Compound; Space group; Case; Theory; Remark; Result; measured
RuNiAl2; P4/mmm; -1.6% biaxial strain in the (001) plane; MACE-MPA-0 (machine-learned potential); -; "strain-induced change in total energy 7.763 meV atom⁻¹; half-trace of the in-plane stress tensor (compression negative) -6.040 GPa"; -
orthorhombic Sn2CSi5; Cmm2; -3% uniaxial strain along [100]; DFT-LDA; -; V/N 19.7 Å³/atom; -
A15 V3Al; -; -; WC; -; V/N 13.6 Å³/atom; -
W2Mo2Se3Te5; P3m1; +0.8% biaxial strain in the (0001) plane; HSE06@PBE; doubtful: the step to a band edge, which was taken from another method's bands, may not hold here; calculated minimum vertical band gap 0.716 eV; -
hexagonal Hf5CuSn3; P6_3/mcm; -; PET-MAD-S 1.6 (machine-learned potential); -; V/N 20.3 Å³/atom; -
cubic BAs; F-43m; -; DFT-LDA; -; incompressibility 144 GPa; bulk modulus 148 GPa (cubic)
trigonal In5AlSb6; P3m1; -; DFT (PBEsol); -; V/N 33.7 Å³/atom; -
zinc-blende Sn0.5Si0.5; -; -; DFT (PBE); -; calculated minimum vertical band gap 0.682 eV; -
spinel trihafnium tetranitride; -; -; DFT-LDA; -; "volumetric mass density 11.01 g/cm³; avg. 1NN shell distance (Hf site) 2.139 angstrom"; Hf3N4 (cubic (c-Hf3N4), I-43d): density 13.06 g/cm³
tetragonal Zn4GeSi3P8; P-4; -; DFT (r2SCAN); doubtful: it includes the strain energy of another functional's geometry; ΔE_f -0.37 eV per atom; -
Mn2SnTiO6; R3; -; DFT-LDA; -; "directional harmonic mean hole mass ⟨1/m_h*⟩⁻¹ 2.010 m0; largest atomic spin magnetic moment 4.108 Bohr magnetons"; -
tetragonal ordered AlAs0.5Sb0.5; P-4m2; -; DFT (PBE); -; "volumetric mass density 3.885 g/cm³; mean distance to the closest neighbouring atom 2.560 angstrom; a-axis lattice constant 4.232 angstrom; lattice parameter c 5.980 angstrom; Al-site bond length averaged over the 4 nearest neighbours 2.593 angstrom"; -
cubic KBiSn2O6; Fm-3m; -; DFT (PBE); -; incompressibility 146 GPa; -
hexagonal AgCuAl2; P-6m2; -1.5% biaxial strain in the (0001) plane; DFT (PBE); -; V/N 15.2 Å³/atom; -
trigonal W2SSeTe2; P3m1; -; r2SCAN+D3(BJ); -; directional harmonic mean hole mass ⟨1/m_h*⟩⁻¹ 0.803 m0; -
hexagonal VNbTe4; P-6m2; -; DFT-LDA; doubtful: it includes the strain energy of another functional's geometry; ΔE_f -0.37 eV per atom; -
orthorhombic CuFeNi6; Cmmm; -; DFT (PBEsol); -; "volumetric mass density 9.256 g/cm³; mean distance to the closest neighbouring atom 2.451 angstrom; a-axis lattice constant 6.971 angstrom; unit cell dimension b 13.95 angstrom; lattice parameter c 3.479 angstrom; Cu-site bond length averaged over the 12 nearest neighbours 2.471 angstrom"; -
rhombohedral In3Al4P3As4; R3m; +1.6% uniaxial strain along [0001]; DFT (PBEsol); -; calculated energy band gap 0.69 eV; -
zinc-blende ZnO; -; +0.8% uniaxial strain along [111]; DFT (PBE); -; calculated minimum vertical band gap 0.644 eV; unstrained ZnO (zinc blende, F-43m): band gap 3.27 eV
Zn2PI; -; 2D sheet; DFT (r2SCAN); doubtful; EA 2.42 eV; -
monoclinic ordered PdGe0.25Si0.75; P2_1/m; -; DFT (PBEsol); -; "volumetric mass density 8.134 g/cm³; mean distance to the closest neighbouring atom 2.445 angstrom; a-axis lattice constant 8.307 angstrom; unit cell dimension b 3.454 angstrom; lattice parameter c 8.324 angstrom; β angle of the conventional unit cell 95.07 degrees"; -
YScNb2O8; P1; -1.5% uniaxial strain along [010]; AM05; -; calculated minimum vertical band gap 2.823 eV; -
orthorhombic PtAl4; Ccce; -; DFT (PBE); doubtful: the k-mesh, or the interpolation on it, may be too coarse; DOS near E_F (about ±0.2 eV) 0.382 states/eV per atom; -
orthorhombic hafnium orthosilicate; Ima2; -0.5% uniaxial strain along [100]; DFT (PBE); -; "longest Hf–neighbour distance in the first coordination sphere 1.954 angstrom; average Poisson strain 0.146 %"; -
tetragonal aluminium arsenate; I-4; -2% uniaxial strain along [001]; PBE+D3; -; calculated energy band gap 4.59 eV; -
cubic LuNiP; F-43m; -; PET-OMat-S+D3(BJ) (machine-learned potential); -; "shear modulus (VRH average) 74.25 GPa; Hill-averaged Young's modulus 189.1 GPa; c11 256.1 GPa; c12 80.81 GPa; c44 66.44 GPa; ν_VRH 0.274"; -
trigonal ordered W0.5Mo0.5N; P3m1; P3m1 order with 12% unlike pairs; DFT-LDA; -; V/N 9.8 Å³/atom; -
PdS; P63/mmc; -; DFT (PBEsol); without LO-TO splitting; ω_max(Γ) 222 cm⁻¹; PdS (tetragonal PdS, P42/m): highest zone-centre phonon 400.1 cm⁻¹ (ceramic, 10 K, Raman scattering)
monoclinic ordered CGe1.5Si3.5; Cm; -; DFT (r2SCAN); -; "volumetric mass density 3.430 g/cm³; mean distance to the closest neighbouring atom 2.132 angstrom; a-axis lattice constant 18.84 angstrom; unit cell dimension b 3.728 angstrom; lattice parameter c 6.046 angstrom; β angle of the conventional unit cell 90.16 degrees"; -
monoclinic Mg5Cd2O7; C2/m; -3% biaxial strain in the (001) plane; PBE+D3(BJ); -; calculated energy band gap 1.82 eV; -
tetragonal Ni2AuSn; P4/mmm; +3.6% biaxial strain in the (001) plane; DFT (PBE); -; lattice strain Δd/d_0 of the (001) planes -5.668 %; -
LaCrGe3; P63/mmc; -1% biaxial strain in the (0001) plane; DFT (PBEsol); -; V/N 18.1 Å³/atom; unstrained LaCrGe3 (P63/mmc): volume 19.20 Å³/atom (295 K, diffraction)